SrZn₂Cl₂F₄ (Cm)
functional: r²SCAN+D4
average volume per atom: 17.0 Å^3/atom

NiCuTe (F-43m), -3% biaxial strain in the (001) plane
functional: DFT (PBEsol)
lowest zone-centre optic mode frequency (negative when imaginary): 109.8 1/cm

ZrFe₅ (F4̄3m)
functional: DFT (PBEsol)
computed electronic band gap: 0.00 eV

CsRbS2 (Pmc21)
functional: DFT (PBEsol)
average volume per atom: 31.4 Å^3/atom

CsRb3HFBr2 (Pm)
functional: EV93
one-third of the trace of the high-frequency dielectric tensor: 2.432
static refractive index n(0) averaged over directions: 1.559

MgCu₂Se₂ (P3̄m1)
functional: HISS+SOC
CBM effective mass: 0.14 m_e

PtAu₃ (C2/m)
functional: r²SCAN+SOC
computed electronic band gap: 0.00 eV

Li₂CdThTe₄ (P2/m)
functional: PET-OMat-S (machine-learned potential)
average volume per atom: 29.5 Å^3/atom

Ga₄PBi₂Sb (R3m)
functional: DFT-LDA
formation energy from the elements: -0.06 eV per atom

CaLa2TiO6 (R3)
functional: LMBJ
computed electronic band gap: 4.41 eV

ZnGePAs (I2₁2₁2₁)
functional: DFT (PBEsol)
lowest zone-centre optic mode frequency (negative when imaginary): 77.88 1/cm
average lattice thermal conductivity at 300 K: 20.27 W/m-K
Tr(κL)/3 at 300 K with zero isotopic mass variance: 21.10 W/m-K

SrPbWMoO₈ (I4̄), cell parameters taken from BaSrWMoO₈
functional: PET-OMat-S (machine-learned potential)
lowest zone-centre optic mode frequency (negative when imaginary): 24.72 1/cm

Bi₂GeO₅ (Cmc2₁)
functional: WC
computed electronic band gap: 2.43 eV
lab value: Bi2GeO5 (orthorhombic, Cmc21): optical gap = 3.35 eV (powder, nanostructure, from absorption edge near 370 nm, nanosheet microflowers, UV-vis diffuse reflectance)

Ba₂Tl₂O₅ (Ima2), +2.4% (001) biaxial strain
functional: HSE06 hybrid DFT
average volume per atom: 18.5 Å^3/atom
lab value: unstrained Ba2Tl2O5 (Pnma): volume = 18.17 Å³/atom (diffraction)

chalcopyrite ZnGeN₂
functional: DFT-LDA
remark: without LO-TO splitting
highest Γ-point phonon frequency: 756 1/cm
lab value: ZnGeN2 (Pna21): highest zone-centre phonon = 785.9 cm⁻¹ (single crystal, polarized micro-Raman)

BaMnRhP₂ (I4̄m2)
functional: WC
electronic DOS in a window of about ±0.2 eV centered on the Fermi energy: 0.529 states/eV per atom